Computed values

DFT (PBE) gives CrMnB4 [P-6m2, no. 187] a ΔE_f of -0.30 eV per atom. r2SCAN+rVV10 gives CrNbF6 [R-3, no. 148] a volume of 12.7 A^3/atom. Experiment gives CrNbF6 (I4/mmm) a volume of 16.22 Å³/atom (293 K, diffraction). HSE06 hybrid DFT predicts that CdB2O4 [I-4, no. 82] has a calculated E_g^dir of 6.19 eV. r2SCAN meta-GGA predicts that LaIrAl2 [Cmcm] has a ΔE_f of -0.87 eV per atom. r2SCAN meta-GGA predicts that Ti2CO [R-3m, no. 166] has a volume of 10.0 A^3/atom. r2SCAN+U+rVV10 gives Fe2O2(OH)Cl [Pmn2_1, no. 31] a volume of 12.9 A^3/atom. r2SCAN meta-GGA gives Eu2IrSn [R3m, no. 160] a volume of 25.6 A^3/atom. PBE with spin-orbit coupling, by independent particles and with the shift to HSE06's gap, where absorption reaches 1 per μm gives LaLuS3 [Cmcm, no. 63] (gap: HSE06, wavelength: 589, thickness: 500) (remark: by direct transitions alone, 1.08 eV above the indirect gap) a photon energy at which the absorption coefficient reaches 1 μm⁻¹ with spin-orbit coupling of 2.61 eV.